Calculated properties

Q: What does HSE06 give for trigonal In2Zr4CO (P-3m1)?
A: The volume is 18 Å³/atom.

Task: estimate the HSE06 result for tetragonal Al7NP6 (I-4m2).
Answer: volume 19 Å³/atom

Task: estimate the LDA result for rhombohedral In4NPAs2 (R3m) (uniaxial strain ε = +2% along [1-100]).
Answer: volume 24 Å³/atom

Task: estimate the PBEsol result for RbBe2BO3F2 (R32).
Answer: volume 13 Å³/atom
Experiment gives it a volume of 12.53 Å³/atom (293 K, diffraction).

Task: estimate the r2SCAN result for orthorhombic SnFe2Si (Immm).
Answer: volume 13 Å³/atom

Q: What does optB88-vdW give for orthorhombic P2S3 (Pmn21)?
A: The volume is 25 Å³/atom.

Task: estimate the r2SCAN result for tetragonal AgLiCl2 (P-4m2).
Answer: volume 23 Å³/atom

Q: What does PET-OMAD-S (machine-learned potential) give for tetragonal Sn2PdAg5 (I4/mmm)?
A: The volume is 18 Å³/atom.

Q: What does optB88-vdW give for tetragonal PdCs2H4 (P42/mnm) (uniaxial strain ε = +1.2% along [001])?
A: The volume is 24 Å³/atom.

Task: estimate the PBEsol result for tetragonal NiFe3Ti8 (P422).
Answer: volume 15 Å³/atom

Task: estimate the r2SCAN+D4 result for Bi2Se2Te (R3m).
Answer: volume 31 Å³/atom
In the lab, Bi2Se2Te (R-3m) shows a volume of 29.43 Å³/atom (diffraction).

Task: estimate the PBEsol result for rhombohedral Tl6Si5 (R-3c).
Answer: volume 25 Å³/atom

Q: What does PET-OMAD-S (machine-learned potential) give for monoclinic Zn4SSe3 (Cm) (-1.5% isotropic strain within the (001) plane)?
A: The volume is 21 Å³/atom.

Task: estimate the PBEsol result for Ti3TaNb2W3Al3 (Imm2) (-1% biaxial strain in the (001) plane).
Answer: volume 16 Å³/atom

Task: estimate the r2SCAN+rVV10 result for monoclinic Mo2ZrO8 (C2/m).
Answer: volume 14 Å³/atom
When Mo2ZrO8 (C2/c) is measured, the volume is 13.00 Å³/atom (diffraction).

Q: What does PBEsol give for rhombohedral InLiS2 (R-3m)?
A: The volume is 18 Å³/atom.
In experiments on InLiS2 (Pna21), the volume is 22.43 Å³/atom (diffraction).

Q: What does WC give for cubic Ca3PBr3 (Pm-3m) (uniaxial strain ε = -1% along [001])?
A: The volume is 28 Å³/atom.

Task: estimate the PET-OMat-S (machine-learned potential) result for trigonal SnSi3 (P-3m1) (external pressure of 4.5 GPa).
Answer: volume 23 Å³/atom

Task: estimate the r2SCAN result for rhombohedral TiBaO3 (R3m) (uniaxial strain ε = +1% along [11-20]).
Answer: volume 13 Å³/atom
When unstrained TiBaO3 (R3m) is measured, the volume is 12.85 Å³/atom (diffraction).

Q: What does CHGNet 0.3.0 (machine-learned potential) give for trigonal Fe2DyO6 (P-31m)?
A: The volume is 12 Å³/atom.

Q: What does r2SCAN give for trigonal Ba2SH2 (P-3m1) (external pressure of 8 GPa)?
A: The volume is 22 Å³/atom.

Q: What does r2SCAN give for Zn2Al (Cmmm)?
A: The volume is 15 Å³/atom.

Task: estimate the PBEsol result for rhombohedral CoV3Hf2 (R-3m) (uniaxial strain ε = -1% along [11-20]).
Answer: volume 15 Å³/atom

Q: What does PET-OMAD-S (machine-learned potential) give for D1a Ni4W?
A: The volume is 11 Å³/atom.
When Ni4W (I4/m) is measured, the volume is 11.67 Å³/atom (diffraction).

Task: estimate the PET-OMAD-S (machine-learned potential) result for cubic ScY3S4 (Pm-3m).
Answer: volume 20 Å³/atom

Q: What does PBEsol give for orthorhombic PtSnS4 (Imma)?
A: The volume is 22 Å³/atom.

Task: estimate the MACE-MPA-0 (machine-learned potential) result for tetragonal ZnLiPd6Pt4 (I4/mmm).
Answer: volume 15 Å³/atom

Task: estimate the PET-OMAD-S (machine-learned potential) result for cubic InSc7 (Fm-3m).
Answer: volume 23 Å³/atom

Q: What does SevenNet-0 (machine-learned potential) give for rhombohedral Cu5Ge (R32) (+0.8% isotropic strain within the (0001) plane)?
A: The volume is 13 Å³/atom.

Q: What does PBEsol give for PbHg4Se4Te (I-4m2)?
A: The volume is 32 Å³/atom.

Task: estimate the HSE06 result for trigonal CdZnSrF6 (P312) (+2% isotropic strain within the (0001) plane).
Answer: volume 16 Å³/atom

Q: What does PET-OMat-S (machine-learned potential) give for triclinic Ga4Se3S5 (P1)?
A: The volume is 25 Å³/atom.